Computed values

With r²SCAN, we obtain for triclinic Mg₂Cd₂Se₂TeS (space group P1) an atomic volume of 28 Å³ per atom.

Calculations on rhombohedral Ag₃VS₃Se (space group R3m) with PET-OMat-S (machine-learned potential) yield a min. optical phonon freq. at Γ (imag. as negative) of 40.30 1/cm, an average κ_L at 300 K of 1.435 W/m·K, a phonon thermal conductivity κ_ph in the plane normal to c at 300 K of 1.390 W/m·K, a lattice thermal conductivity in the c direction at 300 K of 1.526 W/m·K and a lattice thermal conductivity (κ_xx + κ_yy + κ_zz)/3 at 300 K with one isotope per element of 1.437 W/m·K.

Calculations on monoclinic AgHg₂GaSe₂S₂ (space group Cm) with GGA-PBEsol yield a min. optical phonon freq. at Γ (imag. as negative) of 20.67 1/cm.

With DFT-LDA, we obtain for GeSb2Se4 (space group R-3m) (-1.5% uniaxial strain along [0001]) an atomic volume of 24 Å³ per atom.

With r²SCAN, we obtain for tetragonal Ga₇PBi₆ (space group I4̄m2) a min. optical phonon freq. at Γ (imag. as negative) of 27.63 1/cm.

With rVV10, we obtain for Al7As2Sb5 (space group R3m) (remark: doubtful: it includes the strain energy of another functional's geometry) a formation energy per atom of -0.2 eV/atom.

Calculations on tetragonal CaLu₂Ru (space group P4/mmm) with HSE yield a formation energy per atom of -0.4 eV/atom.

Calculations on CaZn3Al (space group I4mm) with optPBE-vdW yield an atomic volume of 20 Å³ per atom.

Calculations on tetragonal NaLiCuPS₄ (space group I4̄) with GGA-PBEsol (remark: without LO-TO splitting) yield a highest optical phonon frequency at Γ of 516 1/cm.

With HSE, we obtain for Ni3Sn-type Sc₃In a DOS near E_F (about ±0.2 eV) of 1.230 states/eV per atom.

With PET-MAD-S 1.6+D3(BJ) (machine-learned potential), we obtain for KBeP (space group P-6m2) a min. optical phonon freq. at Γ (imag. as negative) of 130.9 1/cm, an average κ_L at 300 K of 18.53 W/m·K, a phonon thermal conductivity κ_ph in the plane normal to c at 300 K of 24.44 W/m·K, a lattice thermal conductivity in the c direction at 300 K of 6.719 W/m·K and a lattice thermal conductivity (κ_xx + κ_yy + κ_zz)/3 at 300 K with one isotope per element of 18.92 W/m·K.

With PET-OMAD-S (machine-learned potential), we obtain for tetragonal LiAgGa₂Te₄ (space group I4̄) an atomic volume of 30 Å³ per atom.

With r²SCAN, we obtain for tetragonal CsNaPdH₂ (space group I4mm) (+0.75% biaxial strain parallel to (001)) (remark: doubtful) a one-third of the trace of the high-frequency dielectric tensor of 6.426 and a directionally averaged long-wavelength refractive index of 2.535.

Calculations on trigonal HfSTe (space group P3m1) with rVV10 yield a min. optical phonon freq. at Γ (imag. as negative) of 18.36 1/cm.

With PET-OMat-S+D3(BJ) (machine-learned potential), we obtain for trigonal magnesium orthogermanate (Mg₂GeO₄) (space group P3̄m1) a Hill-averaged shear modulus G_H of 63.99 GPa, an E_Hill of 161.8 GPa, an elastic tensor component C11 of 171.4 GPa, an elastic tensor component C12 of 76.90 GPa, an elastic tensor component C13 of 58.66 GPa and an elastic tensor component C33 of 324.6 GPa. In the lab, Mg2GeO4 (spinel, Fd-3m) shows a shear modulus of 110 GPa (single crystal, 298 K).

With r²SCAN, we obtain for tetragonal MnCuZn₆ (space group P4/mmm) (-1% biaxial strain parallel to (001)) an out-of-plane strain normal to (001) of 1.840 %.

Calculations on tetragonal RbLiMgCl₄ (space group I4mm) with r²SCAN yield a hole effective mass (harmonic mean over directions) of 1.236 m_0.

With GGA-PBEsol, we obtain for cubic KBaP (space group F4̄3m) a Hill-averaged Poisson ratio of 0.299, a polycrystalline P-wave velocity of 3.664 km/s, an aggregate shear-wave velocity V_S of 1.962 km/s and a Debye temperature from elastic constants of 198.3 K.

With DSH, we obtain for rhombohedral CsAcSeTe (space group R3m) (uniaxial strain ∥ [0001]: -2.4%, transverse dimensions constant) a theoretical energy band gap of 3.3 eV.

With r²SCAN, we obtain for tetragonal AgCuSc₂S₄ (space group I4̄2m) a formation energy per atom of -1.3 eV/atom.

With vdW-DF-cx, we obtain for cubic MoZn₆ (space group Fm3̄m) a DOS near E_F (about ±0.2 eV) of 0.720 states/eV per atom.

With GGA-PBEsol, we obtain for orthorhombic HfZrCo₂Zn (space group Imm2) (uniaxial strain ∥ [010]: +2.25%, transverse dimensions constant) a DOS near E_F (about ±0.2 eV) of 0.895 states/eV per atom, a strain energy of 6.304 meV atom⁻¹ and a uniaxial stress σ (positive in tension) of 5.765 GPa.

With r²SCAN, we obtain for hexagonal dimanganese nitride (Mn₂N) (space group P6₃/mmc) (at 6 GPa) an atomic volume of 8 Å³ per atom.

Calculations on Ni2In-type MnCoGe with HISS (remark: without LO-TO splitting) yield a highest optical phonon frequency at Γ of 258 1/cm.

With r²SCAN, we obtain for Heusler MnPd₂In (at 10 GPa) a total magnetic moment per atom of 1.1 μB/atom.

With HSE, we obtain for WSi2 (space group Fddd) (remark: without LO-TO splitting) a highest optical phonon frequency at Γ of 420 1/cm. Experiment gives WSi2 (I4/mmm) a highest zone-centre phonon of 450 cm⁻¹ (film, Raman scattering).

With PET-OMAD-S+D3(BJ) (machine-learned potential), we obtain for rhombohedral PSeCl (space group R3m) an elastic tensor component C44 of 12.47 GPa and a Hill-averaged Poisson ratio of 0.271.

With GGA-PBEsol, we obtain for monoclinic Sc₂InGaN₄ (space group P2/m) a theoretical lowest direct band-gap energy E_dir of 1.833 eV.

Calculations on rhombohedral LiYSSe (space group R3m) with r²SCAN+D3(BJ) yield a formation energy per atom of -2.1 eV/atom.

With GGA-PBEsol, we obtain for tetragonal Pt₂As (space group I4/mmm) an in-plane ρ_0 × λ (⊥ c) of 28.48 10⁻¹⁶ Ω m² and a product of resistivity and electron mean free path along the c direction of 6.988 10⁻¹⁶ Ω m².

With GGA-PBEsol, we obtain for tetragonal BaSrSn₂N₄ (space group I4̄) (uniaxial strain ∥ [110]: +1%, transverse dimensions constant) a min. optical phonon freq. at Γ (imag. as negative) of 103.0 1/cm.

Calculations on tetragonal Hf₄RhIn (space group P4/mmm) (+2.4% biaxial strain parallel to (001)) with r²SCAN yield a min. optical phonon freq. at Γ (imag. as negative) of 55.35 1/cm.